According to rev-vdW-DF2, MoPt2-type VPt2 in Immm has a magnetic moment of 0.00 μB/atom. At the HSE06 level, Bi1 O4 Ta1 in No. 52 shows a formation energy of -2.26 eV/atom. According to HSEsol, Dy3Ga5O12 in Ia-3d has a formation energy of -2.78 eV/atom. At the PBEsol level, In2 Na2 S6 Si1 in No. 9 shows a lattice constant a of 11.898 Å, a lattice constant b of 7.917 Å, a lattice constant c of 12.224 Å and a cell angle β of 108.19 degrees. Experimentally, As1 O5 Rb1 Ti1 (Pna21) has a refractive index of 1.8041 (single crystal, at 1064 nm, least principal value, 293 K) and a size of the birefringence of 0.0782 (at 1064 nm). At the revPBE level, As1 O5 Rb1 Ti1 in No. 33 (remark: of the electrons alone, at long wavelengths) shows a refractive index of 1.92 and a birefringence of 0.0782. Measurements on CsCl (Pm-3m) find a Debye temperature of 174 K (CsCl structure, 0 K, calorimetric, low-temperature limit, low-temperature specific heat). According to PBE0, alpha-CsCl in No. 221 has a Debye temperature of 150 K. According to r²SCAN, Ba3Sr2Ti5O15 in C2/m (on the r2SCAN+D4 structure) has an electronic permittivity of 5.88. Experimentally, TmIn3 (Pm-3m) has a = 4.549 Å (diffraction). According to PBE0, AuCu3-type TmIn3 has a lattice constant a of 4.584 Å. In the lab, TlBr (Pm-3m) shows a Debye temperature of 116 K (cubic, single crystal). At the r2SCANh level, B2 TlBr shows a Debye temperature of 124 K. According to revPBE+D3, CdCl2-type NiCl2 in No. 166 (remark: D3 may have made this false; in its own antiferromagnetic order) has a magnetic moment of 0.00 μB/atom. At the RPBE level, Eu1 P2 Zn2 in No. 164 shows a formation energy of -0.72 eV/atom. At the PBEsol level, monazite-type SmPO4 shows an electronic permittivity of 3.57. When F4 Li1 Y1 (I41/a) is measured, the bulk modulus is 81 GPa. According to revPBE, F4 Li1 Y1 in No. 88 has a bulk modulus of 70 GPa. At the PBE level, Heusler Ni2HfAl in No. 225 shows a volume of 14.2 Å³/atom. As measured, K2 O2 (Cmce) has a volume of 19.10 Å³/atom (diffraction). According to r²SCAN, K2 O2 in No. 64 has a volume of 18.9 Å³/atom. When IrSn2 (Fm-3m) is measured, the volume is 21.22 Å³/atom (diffraction). At the HSEsol level, IrSn2 in Fm-3m shows a volume of 20.8 Å³/atom. Experimentally, La1 O4 P1 (P21/c) has a refractive index of 1.785 (monazite, at 589 nm, least principal value). According to r2SCAN with independent particles and HSE06's gap, at long wavelengths, La1 O4 P1 in No. 14 (using the r²SCAN-relaxed structure) has a refractive index of 1.74 and a birefringence of 0.0383. Experiment gives RbMnF3 (Pm-3m) an electronic permittivity of 2.09 (single crystal, infrared reflectivity at room temperature). At the PBEsol level, perovskite RbMnF3 (structure optimized with r2SCAN+U) (remark: on the structure from r²SCAN+U) shows an electronic permittivity of 2.76. According to PBE, Co1 Fe2 O4 in No. 74 has a lattice constant a of 5.938 Å, a lattice constant b of 5.839 Å and a lattice constant c of 8.379 Å. Measurements on NiF2 (P42/mnm) find a bulk modulus of 119 GPa. According to PET-OMat, Reuss's bound at 300 K, on a structure that the potential relaxed and DFT didn't, rutile NiF2 has a bulk modulus of 102 GPa. Experimentally, CaMgSiO4 (Pnma) has a shear modulus of 55.2 GPa (monticellite (olivine), single crystal, 298 K, isotropic average). According to AM05, monticellite (CaMgSiO4) in Pnma has an isotropic shear modulus of 55.6 GPa, an isotropic Young's modulus of 141 GPa, an isotropic Poisson's ratio of 0.271, an elastic constant C11 of 148 GPa, an elastic constant C12 of 72.3 GPa and an elastic constant C13 of 57.0 GPa. According to BLYP, Se3 Zr1 in No. 11 (remark: it relaxed far from the starting structure) has a static dielectric constant of 7.8. At the r2SCAN0 level, Be3 Mn4 O12 S1 Si3 in No. 218 shows a calculated least direct gap of 5.87 eV. At the revPBE level, BiMn2O5 in Pbam (remark: in its own antiferromagnetic order) shows a magnetic moment of 0.00 μB/atom.